Calculated properties

1. rhombohedral BiFeO3 (R3c), +1% uniaxial strain along [11-20]: DFT (PBE) (remark: not the ground state) a-axis length 5.563 angstrom, cell length c 13.85 angstrom, ρ 8.335 g/cm³, average nearest-neighbor distance 2.057 angstrom, d_min(Bi–first shell) 2.348 angstrom, maximum first-shell bond length around bismuth 2.495 angstrom; vs observed: unstrained BiFeO3 (R3c): density = 8.4 g/cm³; unstrained BiFeO3 (rhombohedral perovskite, R3c): a = 5.581, c = 13.876 Å (powder, calcined at 800 C, multiphase sample, XRD Rietveld)
2. orthorhombic RuTaO4 (#65): DFT (PBEsol) D(E) averaged from about 0.2 eV below to about 0.2 eV above EF 0.655 states/eV per atom
3. tetragonal Al4P2AsSb (#111): DFT-LDA average volume per atom 23 Å³ per atom
4. In5P3As2 (I-4m2): MACE-MPA-0 (machine-learned potential) elastic stiffness coefficient c44 35.02 GPa, Hill-averaged Poisson ratio 0.321, Vickers hardness (empirical model) 3.842 GPa, longitudinal wave velocity of the polycrystalline aggregate 4.450 km s⁻¹, aggregate shear-wave velocity VS 2.283 km s⁻¹, ΘD (elastic) 251.4 K
5. orthorhombic MgZn2O3 (#44), at p = 5 GPa: vdW-DF-cx reciprocal of the direction-averaged inverse hole effective mass 0.689 mₑ
6. orthorhombic Ta2MoSe8 (#65): PET-OMAD-S (machine-learned potential) frequency of the lowest Γ-point optical mode (negative values denote imaginary frequencies) 28.74 cm⁻¹
7. rhombohedral LuOF (#166): SevenNet-l3i5 (machine-learned potential) formation energy from the elements -3.7 eV/atom
8. CaAg2O2 (I41/amd): DFT (PBEsol) frequency of the lowest Γ-point optical mode (negative values denote imaginary frequencies) -131.2 cm⁻¹, ⟨ε∞⟩ 6.723, directionally averaged long-wavelength refractive index 2.593
9. inverse perovskite Ba3PbO, -0.8% (001) biaxial strain: B3LYP calculated bandgap 0.5 eV
10. Ba2LuNbO6 (Fm-3m): PET-OMat-S (machine-learned potential) G_VRH 85.85 GPa, modulus of elasticity (Hill average) 213.7 GPa, elastic stiffness coefficient c11 273.0 GPa, elastic stiffness coefficient c12 72.34 GPa, elastic stiffness coefficient c44 77.36 GPa, Hill-averaged Poisson ratio 0.244
11. orthorhombic RuAsP (#31), under uniaxial strain of -0.75% in the [001] direction: GW (G0W0 from PBE) calculated bandgap 0.9 eV; vs observed: unstrained RuAsP (phase not stated): optical gap = 0.8 eV (298 K, approximate, sintered powder, diffuse reflectance)
12. trigonal Ge3C (#156): r²SCAN+D3(BJ) D(E) averaged from about 0.2 eV below to about 0.2 eV above EF 0.076 states/eV per atom
13. monoclinic Ga6AlN7 (#12): HSE06@PBE calculated bandgap 1.8 eV
14. tetragonal Sr2HfNbO6 (#123), under uniaxial strain of +2.25% in the [001] direction: DFT (PBE) average transverse strain -0.422 %
15. Ca2In2O5 (Ima2): PBE+D3 (remark: doubtful: the differences between the cells may be largely numerical noise or rounding) reciprocal of the direction-averaged inverse hole effective mass 0.919 mₑ
16. NbSiC2 (P3m1), P3m1 order with 25% unlike pairs: DFT (PBEsol) average volume per atom 12 Å³ per atom
17. zinc-blende BP, under uniaxial strain of -3% in the [111] direction: GW (G0W0 from PBE) calculated bandgap 1.6 eV; vs observed: unstrained BP (F-43m): band gap = 2.0 eV (300 K)
18. Li2TaNbO6 (R-3), -0.75% uniaxial strain along [0001]: HSE06@PBE calculated Eg^dir 4.833 eV
19. La2RuAlO6 (P4/mmm), at 4 GPa: DFT (PBEsol) D(E) averaged from about 0.2 eV below to about 0.2 eV above EF 0.285 states/eV per atom, spin polarization near the Fermi level 1.45 %
20. monoclinic Pb3ZrTi2O9 (#6), under uniaxial strain of -1.5% in the [010] direction: MACE-MPA-0+D3(BJ) (machine-learned potential) E_strained − E_unstrained 1.201 meV/atom, longitudinal stress in uniaxial tension (+) or compression (−) -1.807 GPa
21. monoclinic Ga3AlAs3Sb (#8), under uniaxial strain of -1.6% in the [001] direction: DFT-LDA (remark: doubtful: the gap is so narrow that the bands may be inverted) CBM effective mass 0.03 mₑ
22. monoclinic CoPt2NiSi4 (#6), -1% (010) biaxial strain: DFT (PBEsol) E_strained − E_unstrained 1.529 meV/atom, average in-plane stress (σxx + σyy)/2 (tensile > 0) -2.015 GPa
23. triclinic KLi4NbO5 (#2): DFT (PBEsol) (remark: doubtful) CBM effective mass 4.79 mₑ
24. trigonal CsKHfF6 (#156): HSE06@PBE calculated bandgap 9.5 eV
25. tetragonal RuPt2Ni (#123), under uniaxial strain of -1.2% in the [110] direction: DFT (PBEsol) average transverse strain 0.331 %
26. rhombohedral RuIrSi4 (#166): DFT (PBE) (remark: doubtful) D(E) averaged from about 0.2 eV below to about 0.2 eV above EF 0.550 states/eV per atom
27. fcc Pd: r2SCAN meta-GGA D(E) averaged from about 0.2 eV below to about 0.2 eV above EF 2.074 states/eV per atom, Fermi-surface average of vF 2.918 10⁵ m/s, melting temperature Tm 1492 K; vs observed: melting point = 1552 °C (99.99% purity)
28. Sr2TiSnO6 (Fm-3m), at 6 GPa: rigid-ion Morse (force field) average volume per atom 12 Å³ per atom
29. tetragonal PdIr2GeSi2 (#99), at p = 4 GPa: r2SCAN meta-GGA average volume per atom 14 Å³ per atom
30. monoclinic SnSi3S8 (#5): r2SCAN meta-GGA calculated Eg^dir 2.663 eV
31. trigonal Cs2TiWBr6 (#164): r2SCAN meta-GGA (remark: doubtful) D(E) averaged from about 0.2 eV below to about 0.2 eV above EF 0.292 states/eV per atom
32. orthorhombic MoAg (#51): TPSS (remark: doubtful: it includes the strain energy of another functional's geometry) formation energy from the elements 0.5 eV/atom